Computed values

## PaN (P63mc)
revTPSS results
formation energy per atom: -1.09 eV per atom

## TaTi2Se6 (C2/m)
r²SCAN+rVV10 results
formation energy per atom: -1.18 eV per atom

## TiMo2C3 (P-6m2), (0001) in-plane biaxial strain of +4.5%
DFT-PBE results
a-axis lattice constant: 3.076 Å
unit-cell parameter c: 16.52 Å
theoretical density: 6.765 g/cm^3
average nearest-neighbor distance: 2.221 Å
distance from molybdenum to the closest atom in its first coordination shell: 2.193 Å
longest center-to-vertex distance in the Mo coordination polyhedron: 2.271 Å

## WVN2 (Pmm2), lattice parameters set to NbVN2 values
DFT-r2SCAN results
DOS within ~0.2 eV of EF: 0.506 states/eV per atom
Fermi velocity averaged over the Fermi surface: 3.789 10⁵ m/s

## TiSnO4 (P63mc)
DFT (LDA) results
remark: doubtful: it includes the strain energy of another functional's geometry
formation energy per atom: -2.27 eV per atom

## Al2PAs (R3m)
GLLB-SC results
calculated band gap Eg: 2.43 eV

## Pb4SSe3 (R-3m), +2% strain applied along the [11-20] axis
SevenNet-0 (machine-learned potential) results
E_strained − E_unstrained: 1.308 meV per atom
stress along the uniaxial loading direction (positive for tension): 0.715 GPa

## InGa7P8 (P3m1)
DFT (LDA) results
electron effective mass m*: 0.18 m_e

## FeNbS4 (P-6m2)
DFT-PBEsol results
magnetization M: 0.28 μB per atom

## Cu (copper)
DFT-PBE results
theoretical density: 8.790 g/cm^3
average nearest-neighbor distance: 2.570 Å
a-axis lattice constant: 3.635 Å
average Cu-site bond length (12 nearest neighbors): 2.570 Å
experiment: density 8.9 g/cm³ (fcc, 298 K), a = 3.61 Å (cubic)

## Ga3AlN4 (P3m1), ε = +1.6% along [0001], all other strain components zero
DFT-PBEsol results
calculated minimum direct band gap: 2.136 eV
experiment: Ga3AlN4 (alloy, P63mc): band gap 3.95 eV (film, 106 nm, 300 K, spectroscopic ellipsometry)

## SrCaZr2O6 (P4/mmm)
DFT-PBEsol results
remark: doubtful
directional harmonic mean hole mass ⟨1/mh*⟩⁻¹: 1.261 m_e